| crystal | symmetry | system | functional | remark | result | experiment |
|---|---|---|---|---|---|---|
| LaSbS3 | P21/c | - | r2SCAN+rVV10 | - | net magnetic moment μ 0.00 Bohr magnetons per atom | - |
| kotoite-type Mg3(BO3)2 | - | - | DFT-r2SCAN | - | B0 136 GPa | - |
| Cs3Bi2Br9 | P-3m1 | against: water | DD-RSH-CAM | - | theoretical Eg (DD-RSH-CAM) 4.05 eV | optical gap 2.84 eV (at the exciton peak, at room temperature, by spectroscopic ellipsometry, on a single crystal) |
| Hf2ZnAl3 | R-3m | (01-15) surface | DFT-r2SCAN | - | work function φ 4.09 eV | - |
| Li4FeW2SbO12 | P1 | element: O, face: (0 1 0) | r2SCAN+U | - | energy to create one oxygen vacancy on a crystal facet 1.27 eV | - |
| Tb2SiO4Se | Pbcm | - | DFT-r2SCAN | - | shear modulus 68 GPa; Young's modulus E 171 GPa | - |
| Pb2O3 | P21/c | - | Slack's formula on r2SCAN+rVV10's elastic constants | - | lattice thermal conductivity at 300 K from the Slack model 1.8 W/mK | - |
| Cu2GeTeS2 | Cc | - | DFT-HSE06 | - | theoretical direct band gap 0.63 eV; theoretical band gap with SOC 0.61 eV; mass density 5.12 g/cm³; signed distance to the hull of all other phases (positive above) 53 meV per atom | - |
| double perovskite Sr2GdRuO6 (001) surface | - | - | DFT-r2SCAN | - | specific surface energy 1.15 J m⁻² | - |
| Cd2GeSiAs4 | I-4 | - | DD-r2SCANH with spin-orbit coupling | - | DD-r²SCANH Eg(min. direct) − Eg(fundamental) 0.00 eV | - |
| TiNbC | P3m1 | - | DFT-r2SCAN | - | mass density 6.22 g/cm³; signed distance to the hull of all other phases (positive above) 69 meV per atom; cohesive energy (E_coh) 6.87 eV per atom; density of states at the Fermi energy 0.56 per eV per atom | - |
| InTe2 | C2/m | - | DFT-HSE06 | - | theoretical direct band gap 0.09 eV | - |
| SrBe2N2 | I4/mcm | - | r2SCAN+rVV10 | - | mass density 3.78 g/cm³; signed distance to the hull of all other phases (positive above) -122 meV per atom; cohesive energy (E_coh) 5.12 eV per atom | - |
| Nb2Co12P7 | P-6 | - | DFT-r2SCAN | - | energy cost of the most favourable interchange of two atoms of different species 1.71 eV | - |
| BaRu2Sb2 (100) surface | I4/mmm | - | RPBE | - | RPBE ΔE_ads(*H) -0.75 eV | - |
| TbPdTl | P-62m | - | BEEF-vdW | - | V/N 23.2 Å³/atom | volume 21.80 Å³/atom (diffraction) |
| 1T-PdTe2 (0001) surface | - | - | the study of adsorption in BEEF-vdW (on RPBE's structures) | - | σ_BEEF-vdW(ΔE_ads(O)) 0.21 eV; BEEF-vdW uncertainty in the adsorption energy of OOH 0.30 eV; Bayesian error estimate (BEEF-vdW) for the difference in oxygen and OOH adsorption energies 0.19 eV | - |
| GaTaO3 | C2/m | - | HSEsol | - | theoretical direct band gap 3.03 eV; theoretical band gap with SOC 2.89 eV; mass density 5.95 g/cm³; signed distance to the hull of all other phases (positive above) 183 meV per atom | - |
| CaZn2F6 | P-31m | - | r2SCAN+rVV10 | - | V/N 12.8 Å³/atom | - |
| Sc6Ru5Sn | Immm | - | DFT-r2SCAN | - | B0 139 GPa | - |
| NaCo2Si3 (100) surface | Cmcm | - | RPBE | - | RPBE ΔE_ads(*N) -0.85 eV | - |
| CuPtSbS2 (150) surface | Cmc21 | - | r2SCAN+rVV10 | - | specific surface energy 0.82 J m⁻² | - |
| Na2AsSe2S (110) surface | C2/m | - | HSE06, as a correction to r2SCAN+rVV10 | the crystal distorts in a learned potential | IP_HSE06 5.64 eV; electron affinity χ calculated with HSE06 3.57 eV | - |
| hexagonal VB2 | - | - | DFT-PBEsol | - | shear modulus 257 GPa; Young's modulus E 599 GPa | Young's modulus 510 GPa |
| CuCd2InS4 | Pmn21 | - | DFT-r2SCAN | - | net magnetic moment μ 0.00 Bohr magnetons per atom | - |
| scheelite-type NaTcO4 | - | - | DFT-r2SCAN | - | V/N 13.6 Å³/atom | - |
| CuSbSe | Pnma | - | DFT-HSE06 | - | theoretical band gap Eg 0.45 eV | - |
| BaV8O21 | P-1 | Ti at the vanadium position | the study of a defect (r2SCAN, along one configuration coordinate) | - | defect luminescence FWHM at 300 K 0.63 eV; Huang–Rhys parameter S of the defect center 13.6 | - |
| Fe7Ni3 | P4/mmm | - | DFT-r2SCAN | - | mass density 8.21 g/cm³; signed distance to the hull of all other phases (positive above) 36 meV per atom; cohesive energy (E_coh) 4.70 eV per atom; density of states at the Fermi energy 0.71 per eV per atom | - |
| Y35ScMo6O72 | P1 | - | DFT-HSE06 | - | theoretical band gap Eg 3.65 eV | - |
| Zn3Ta2O8 | C2/c | - | DFT-HSE06 | - | theoretical direct band gap 5.40 eV; theoretical band gap with SOC 5.40 eV; mass density 7.09 g/cm³; signed distance to the hull of all other phases (positive above) -14 meV per atom | band gap 4.5 eV (powder, UV-Vis diffuse reflectance) |
| InAlTe3 (010) surface | Cc | - | DFT-r2SCAN | - | VBM depth below vacuum 5.22 eV | - |